Computed values

Compound  Space group  experiment  Functional  Result
FeSbO₂F₂  C2/c  -  r2SCAN+U  theoretical Eg^dir 1.62 eV
LuTaON₂  Pnma  -  r²SCAN  net magnetic moment μ 0.0 μB/atom
Ti₇O₉  C2/m  -  r²SCAN  E_form -2.9 eV atom⁻¹
Ti₂W₄Ni₃B₆  Immm  -  r²SCAN  volumetric mass density 11.61 g/cc; energy above the convex hull of competing phases 23 meV atom⁻¹; cohesive energy 6.76 eV atom⁻¹; electronic density of states at the Fermi level N(EF) 0.42 per eV per atom
BaSrAsI  R3m  -  r²SCAN  cell volume per atom 39 Å³/atom
BiTeBr  P3m1  density = 6.65 g/cm³  r2SCAN+D4  volumetric mass density 6.48 g/cc; energy above the convex hull of competing phases -38 meV atom⁻¹
HfMo₂  P6₃/mmc  HfMo2 (Fd-3m): formation enthalpy = -19.2 kJ/mol, or -0.06633 eV/atom (powder, high-temperature direct synthesis calorimetry)  GGA-PBE  E_form -0.1 eV atom⁻¹
SrRuRhAs₂  I4̄m2  -  r²SCAN  E_form -0.9 eV atom⁻¹